DFT results

1T-hafnium disulphide [#164], (0001) biaxial strain, ε = +1.6% by GW (G0W0 from LDA) → theoretical lowest direct band-gap energy E_dir 2.919 eV
marcasite-type ruthenium ditelluride [#58], uniaxial strain ε = +2.4% along [100] by PBE+rVV10L (remark: doubtful: the gap is so narrow that the bands may be crossed or inverted) → theoretical bandgap energy 0.14 eV; vs experimental value: unstrained RuTe2 (phase not stated): band gap 0.25 eV
tetragonal CoFePt [#107] by MACE-MPA-0 (machine-learned potential) (remark: doubtful: it relaxed to a cell whose proportions differ from the given one's by over 8%; without LO-TO splitting) → highest phonon wavenumber at q = 0 (without LO–TO splitting) 210 cm⁻¹
ScCu2AlO4 [P-3m1], on the lattice of ScCu2GaO4 by HSE06 → theoretical lowest direct band-gap energy E_dir 3.777 eV
In3GaAl4O12 [R3] by LDA → theoretical lowest direct band-gap energy E_dir 2.662 eV
ilmenite sodium bismuthate(V) by GLLB-SC → effective mass of electrons 0.52 m₀
orthorhombic AuLiTe [#70] by PBE → volume 26.9 Å³/atom
H-phase CSTi2, pressure: 2 GPa by LDA → electronic density of states near the Fermi level (within about 0.2 eV) 0.241 states/eV per atom
tetragonal ordered Ga0.75Al0.25As [#115], (001) biaxial strain, ε = +1% by PET-OMat-S (machine-learned potential) → E_strained − E_unstrained 1.503 meV per atom, average in-plane stress (σxx + σyy)/2 (tensile > 0) 1.003 GPa
K3BaSe2Br [P4/mmm] by rev-vdW-DF2 → E_form -1.53 eV atom⁻¹
orthorhombic AlAs2B3N2 [#25], pressure: 6 GPa by rev-vdW-DF2 → volume 12.3 Å³/atom
cubic perovskite STO, uniaxial strain ε = +1% along [001] by PBE → volume 12.3 Å³/atom; vs experimental value: unstrained SrTiO3 (Pm-3m): volume 11.91 Å³/atom (diffraction)
tetragonal AgCsO [#139], initial symmetry I-4m2 by PBE → volume 28.5 Å³/atom; vs experimental value: volume 26.96 Å³/atom (diffraction)
orthorhombic ordered WGe0.5Si1.5 [#65], pressure: 7.5 GPa by PBEsol → maximum first-shell bond length around silicon 2.643 Å, (V − V0)/V0 -3.115 %
cubic Fe13Ge3 [#221] by PBE → electronic density of states near the Fermi level (within about 0.4 eV) 0.890 states/eV per atom, electron spin polarization in an energy window around EF -4.96 %, highest spin magnetic moment among all atomic sites 2.454 Bohr magnetons
tetragonal CMg2PY [#99] by PET-OMAD-S (machine-learned potential) (remark: without LO-TO splitting) → highest phonon wavenumber at q = 0 (without LO–TO splitting) 667 cm⁻¹